First-principles data

- L12 zirconium trialuminide (Pm-3m): DFT (PBE) (remark: without LO-TO splitting) ω_max(Γ) 319 cm-1
- PdTiGe (F-43m): PET-OMAD-S (machine-learned potential) (remark: without LO-TO splitting) ω_max(Γ) 247 cm-1
- LaRu2P2 (I4/mmm): DFT (PBEsol) (remark: without LO-TO splitting) ω_max(Γ) 389 cm-1
- CoCuAl2 (Fm-3m): DFT (PBE) (remark: without LO-TO splitting) ω_max(Γ) 316 cm-1
- Li₂MoO₄ (lithium molybdate) (Fd-3m): AM05 (remark: without LO-TO splitting) ω_max(Γ) 892 cm-1
- Al (I41/amd): DFT (PBEsol) (remark: without LO-TO splitting) ω_max(Γ) 287 cm-1
- Hf2ZrTaN4 (I-4m2): SevenNet-l3i5 (machine-learned potential) (remark: without LO-TO splitting) ω_max(Γ) 514 cm-1
- CrB-type calcium monosilicide: PET-OMAD-S (machine-learned potential) (remark: without LO-TO splitting) ω_max(Γ) 382 cm-1; vs expt.: CaSi (Cmcm): highest zone-centre phonon 355.9 cm⁻¹ (film, micro-Raman at room temperature)
- ZnCdS₂ (R3m): PET-OMAD-S (machine-learned potential) (remark: without LO-TO splitting) ω_max(Γ) 322 cm-1
- InAg₂Ge (P4/mmm): SevenNet-0 (machine-learned potential) (remark: without LO-TO splitting) ω_max(Γ) 119 cm-1
- AuLiGe (P6₃/mmc): DFT (PBEsol) (remark: without LO-TO splitting) ω_max(Γ) 346 cm-1
- WMoCV (P3m1): MACE-MPA-0 (machine-learned potential) (remark: without LO-TO splitting) ω_max(Γ) 479 cm-1
- InGaNAs (Pmm2): MACE-MPA-0 (machine-learned potential) (remark: doubtful: it relaxed to a cell whose proportions differ from the given one's by over 8%; without LO-TO splitting) ω_max(Γ) 419 cm-1
- LiIrGa2 (Fm-3m), at 12 GPa: DFT (PBEsol) (remark: without LO-TO splitting) ω_max(Γ) 427 cm-1
- SnCs (Cmcm): DFT (PBEsol) (remark: without LO-TO splitting) ω_max(Γ) 145 cm-1
- NiSi3P4 (I-42m), +2% biaxial strain in the (001) plane: DFT (PBEsol) (remark: without LO-TO splitting) ω_max(Γ) 483 cm-1
- Nb2WCN2 (P3m1): PET-MAD-S 1.6 (machine-learned potential) (remark: without LO-TO splitting) ω_max(Γ) 687 cm-1
- Pd2CuIn (P-6m2): DFT (PBEsol) (remark: without LO-TO splitting) ω_max(Γ) 238 cm-1
- InNaSe₂ (R-3m): DFT (PBEsol) (remark: without LO-TO splitting) ω_max(Γ) 201 cm-1
- Mo₃Ta (Cmmm): PET-OMAD-S (machine-learned potential) (remark: without LO-TO splitting) ω_max(Γ) 248 cm-1
- fluorite-type Ga₂Pt (Fm-3m): DFT (PBEsol) (remark: without LO-TO splitting) ω_max(Γ) 170 cm-1
- ZnCsPS₄ (I-4): DFT (PBEsol) (remark: without LO-TO splitting) ω_max(Γ) 500 cm-1
- RuWMo2 (Fm-3m): DFT (PBE) (remark: without LO-TO splitting) ω_max(Γ) 171 cm-1
- NbAs (P-6m2): DFT (PBEsol) (remark: without LO-TO splitting) ω_max(Γ) 267 cm-1; vs expt.: NbAs (body-centred tetragonal, non-centrosymmetric (C4v), I41md): highest zone-centre phonon 275 cm⁻¹ (single crystal, 300 K, Raman spectroscopy)